Simulation summary

Formula  Space group  System  Method  Remark  top zone-centre optical mode [cm-1]  expt.
chalcopyrite AgInSe2  I-42d  +1% biaxial strain in the (001) plane  DFT-LDA  without LO-TO splitting  211  unstrained AgInSe2 (I-42d): highest zone-centre phonon 219 cm⁻¹ (single crystal, polarised far-infrared reflectivity at room temperature)
GaBSb2  R3m  -  DFT (PBEsol)  without LO-TO splitting  549  -
YScH6O6  P-6  -  MACE-MPA-0 (machine-learned potential)  without LO-TO splitting  3666  -
HfSeO  -  freestanding sheet, biaxial strain ε<sub>∥</sub> = +1%  CHGNet 0.3.0+D3(BJ) (machine-learned potential)  without LO-TO splitting  377  -
α-BeCl<sub>2</sub>  -  ε<sub>biax</sub> = -1% in the (100) plane  rVV10  without LO-TO splitting  672  -
rock-salt HfN  -  -  DFT (PBE)  without LO-TO splitting  487  -
RhCo  Pm  -  PET-OMat-S (machine-learned potential)  without LO-TO splitting  256  -
tetragonal BaTiO<sub>3</sub>  -  +1% axial strain in the [001] direction  DFT (PBE)  without LO-TO splitting  571  unstrained BaTiO3 (P4mm): highest zone-centre phonon 519 cm⁻¹ (polycrystal, Raman)
AlB2-type ZrB<sub>2</sub>  P6/mmm  +1.2% axial strain in the [11-20] direction  DFT (r2SCAN)  without LO-TO splitting  770  -
GaAlP2  R3m  +2.4% shear strain between [0001] and [1-100]  GFN1-xTB (tight binding)  without LO-TO splitting  395  -
YAlO3  R-3c  +0.5% uniaxial strain along [0001]  DFT (PBEsol)  without LO-TO splitting  760  -
BAl<sub>3</sub>P<sub>2</sub>As<sub>2</sub>  P3m1  -  PET-OMAD-S (machine-learned potential)  without LO-TO splitting  678  -
TiReSi  P-62m  +2% uniaxial strain along [0001]  DFT (r2SCAN)  without LO-TO splitting  478  -
ordered W<sub>0.5</sub>Mo<sub>0.5</sub>S<sub>0.5</sub>Se<sub>1.5</sub>  Cm  -  PET-OMat-S+D3(BJ) (machine-learned potential)  without LO-TO splitting  419  -
InGaPAs  Pmm2  -1% biaxial strain in the (100) plane  PET-MAD-S 1.6+D3(BJ) (machine-learned potential)  without LO-TO splitting  330  -
InF<sub>3</sub>  R-3c  -  AM05  without LO-TO splitting  561  -
Sc<sub>3</sub>BAlN<sub>5</sub>  Cm  -  PET-OMAD-S (machine-learned potential)  without LO-TO splitting  1136  -
C  -  freestanding sheet, uniaxial strain of +0.5% in the sheet plane, transverse to the shortest primitive vector  rSCAN  doubtful: the k-mesh, or the interpolation on it, may be too coarse; without LO-TO splitting  1618  -
MoRu  P-6m2  P = 7.5 GPa  DFT (PBEsol)  without LO-TO splitting  184  -
ordered Cd<sub>0.5</sub>Hg<sub>0.5</sub>S<sub>0.5</sub>Se<sub>0.5</sub>  P3m1  ε<sub>biax</sub> = +2% in the (0001) plane  Stillinger-Weber (force field)  without LO-TO splitting  349  -
stannite Cu<sub>2</sub>ZnSnSe<sub>4</sub>  -  P = 2 GPa  MACE-MPA-0 (machine-learned potential)  without LO-TO splitting  221  Cu2ZnSnSe4 (I-4) at ambient pressure: highest zone-centre phonon 236 cm⁻¹ (powder, Raman)
NbMoN<sub>2</sub>  P6<sub>3</sub>/mmc  -  PET-OMAD-S (machine-learned potential)  without LO-TO splitting  580  -
FeMn<sub>2</sub>Sn  Fm-3m  -  PET-OMat-S (machine-learned potential)  without LO-TO splitting  254  -
MgSnSi<sub>2</sub>O<sub>7</sub>  C2  -  DFT (PBE)  without LO-TO splitting  1121  -
beta1-PdZn  -  +0.8% axial strain in the [001] direction  PET-MAD-S 1.6 (machine-learned potential)  without LO-TO splitting  199  -
PdCoSn2  Pnnm  -  MACE-MPA-0 (machine-learned potential)  without LO-TO splitting  202  -
GeBi<sub>2</sub>Te<sub>4</sub>  R-3m  P = 4 GPa  rVV10  without LO-TO splitting  152  GeBi2Te4 (R-3m) at ambient pressure: highest zone-centre phonon 159.8 cm⁻¹ (single crystal, 4 K, Raman scattering)
Fe<sub>3</sub>Si  Fm-3m  -  DFT (PBEsol)  without LO-TO splitting  352  -
ordered Ba<sub>0.5</sub>Ca<sub>0.5</sub>F<sub>2</sub>  P4/mmm  fixed BaSrF<sub>4</sub> cell  DFT (PBE)  without LO-TO splitting  320  -
MoSSe  P-6m2  +0.5% axial strain in the [0001] direction  GFN1-xTB (tight binding)  doubtful: it relaxed to a cell whose proportions differ from the given one's by over 8%; without LO-TO splitting  390  MoSSe (P3m1): highest zone-centre phonon 442 cm⁻¹ (film, 1 layer, 10 K, Raman)
Hg<sub>2</sub>PbP<sub>2</sub>  P-4m2  -  DFT-LDA  without LO-TO splitting  239  -
ordered SnS<sub>0.5</sub>Se<sub>0.5</sub>  R-3m  -1.5% biaxial (11-20) strain at constant perpendicular cell length  DFT (PBEsol)  without LO-TO splitting  190  -